DFT results

Compound & Space group & experiment & Functional & Result \\
\hline
C5H4O2 & Pna21 & - & r2SCAN+rVV10 & calculated least direct gap 3.31 eV \\
monoclinic NaHSeO$_{4}$ & P2$_{1}$/c & - & GW (G0W0@r2SCAN) & calculated least direct gap 7.74 eV; quasiparticle weight at valence top 0.79; quasiparticle weight at conduction bottom 0.85; calculated band gap with spin-orbit coupling 7.72 eV; calculated least direct gap with spin-orbit coupling 7.75 eV \\
tetragonal KCO & I4/mmm & - & r2SCAN & calculated least direct gap 2.87 eV \\
TlFeCrF6 & Cc & - & HSE06 & calculated least direct gap 3.97 eV; calculated band gap with spin-orbit coupling 3.29 eV \\
monoclinic Na$_{3}$ScPu$_{2}$S$_{6}$ & C2/m & - & r2SCAN & calculated least direct gap 0.88 eV; calculated band gap with spin-orbit coupling 0.71 eV \\
CeCl₈Rb₆ & Fm-3m, no. 225 & - & HSE06 & calculated least direct gap 0.30 eV \\
rosiaite-type SrSb$_{2}$O$_{6}$ & - & band gap 5.0 eV (powder, optical) & GW (G0W0@r2SCAN) & calculated least direct gap 5.94 eV; quasiparticle weight at valence top 0.78; quasiparticle weight at conduction bottom 0.84; calculated band gap with spin-orbit coupling 5.68 eV; calculated least direct gap with spin-orbit coupling 5.95 eV \\
monoclinic K$_{2}$PbHgO$_{4}$ & P2/m & - & r2SCAN & calculated least direct gap 0.64 eV; calculated band gap with spin-orbit coupling 0.49 eV \\